Simulation summary

Task: estimate the r2SCAN+rVV10 result for BaAlO(BO3) (space group P-6, #174).
Answer: volume 12 Å³ per atom

Q: What does DFT-r2SCAN give for gadolinium ditelluride (space group P4/nmm, #129)?
A: The volume is 30 Å³ per atom.

Q: What does DFT-r2SCAN give for double perovskite Ba2LuNbO6?
A: The volume is 15 Å³ per atom.

Task: estimate the DFT-r2SCAN result for GaSiO3 (space group P-31m, #162).
Answer: volume 11 Å³ per atom

Q: What does HSE06+D3 give for (SOF3)(PF6) (space group Pnma, #62)?
A: The volume is 13 Å³ per atom.

Task: estimate the DFT-r2SCAN result for barium metaantimonate (space group P-31m, #162).
Answer: volume 16 Å³ per atom
When it is measured, the volume is 15.59 Å³/atom (294 K, diffraction).

Task: estimate the DFT-r2SCAN result for MnGaAl3 (space group R-3m).
Answer: volume 18 Å³ per atom

Q: What does DFT-r2SCAN give for LiBeSb (space group P6_3mc, #186)?
A: The volume is 17 Å³ per atom.
In the lab, LiBeSb (P63mc) shows a volume of 16.78 Å³/atom (diffraction).

Task: estimate the r2SCAN+rVV10 result for monoclinic sulfur(VI) fluoride.
Answer: volume 12 Å³ per atom
When it is measured, the volume is 12.64 Å³/atom (diffraction).

Q: What does r2SCAN+rVV10 give for NaLi2Sb (space group Fm-3m, #225)?
A: The volume is 19 Å³ per atom.

Task: estimate the r2SCAN+rVV10 result for SnAs2S6 (space group R3, #146).
Answer: volume 24 Å³ per atom

Task: estimate the DFT-r2SCAN result for La3Mg4Rh4 (space group Immm, #71).
Answer: volume 22 Å³ per atom

Q: What does DFT-r2SCAN give for Y2AuS (space group Cmcm)?
A: The volume is 23 Å³ per atom.

Task: estimate the DFT-r2SCAN result for BaPt2Sn2 (space group P21/m).
Answer: volume 24 Å³ per atom

Task: estimate the DFT-HSE06 result for orthoferrite samarium ferrite (space group Pnma, #62).
Answer: volume 12 Å³ per atom
When it is measured, the volume is 11.64 Å³/atom (296 K, diffraction).

Task: estimate the DFT-r2SCAN result for Sc5PS4 (space group Immm, #71).
Answer: volume 18 Å³ per atom

Q: What does r2SCAN+U give for Mn2O(BO3) (space group P2_1/c, #14)?
A: The volume is 10 Å³ per atom.

Task: estimate the DFT-r2SCAN result for AgZn2AlTe4 (space group I-42m, #121).
Answer: volume 30 Å³ per atom

Q: What does rev-vdW-DF2 give for InAsS3 (space group Cmc2_1, #36)?
A: The volume is 22 Å³ per atom.

Q: What does DFT-r2SCAN give for MnGa2 (space group P4/mmm, #123)?
A: The volume is 16 Å³ per atom.

Q: What does r2SCAN+rVV10 give for Y2SiS (space group I4_1/amd, #141)?
A: The volume is 23 Å³ per atom.

Q: What does DFT-r2SCAN give for scheelite-type BaWO4 (space group I41/a)?
A: The volume is 17 Å³ per atom.

Task: estimate the DFT-r2SCAN result for Ti2PdCu2 (space group P4/nmm, #129).
Answer: volume 14 Å³ per atom

Q: What does DFT-r2SCAN give for PdHg4 (space group Im-3m)?
A: The volume is 25 Å³ per atom.

Q: What does vdW-DF-cx give for Ge2As2Se5 (space group P-3m1, #164)?
A: The volume is 22 Å³ per atom.

Task: estimate the r2SCAN+U result for BaZnCoF7 (space group P21/c).
Answer: volume 13 Å³ per atom

Task: estimate the DFT-r2SCAN result for FeCo3Ge (space group R-3m, #166).
Answer: volume 11 Å³ per atom

Task: estimate the r2SCAN+rVV10 result for chalcopyrite BeGeP2.
Answer: volume 17 Å³ per atom

Task: estimate the HSE06+D3 result for Cu2CdSiTe2S2 (space group C2, #5).
Answer: volume 22 Å³ per atom

Q: What does HSEsol give for Cu5FeO8 (space group F-43m, #216)?
A: The volume is 10 Å³ per atom.

Q: What does r2SCAN+rVV10 give for Li4CaSb2 (space group R-3m, #166)?
A: The volume is 22 Å³ per atom.

Task: estimate the DFT-r2SCAN result for SrCa2(CO3)3 (space group P31c).
Answer: volume 13 Å³ per atom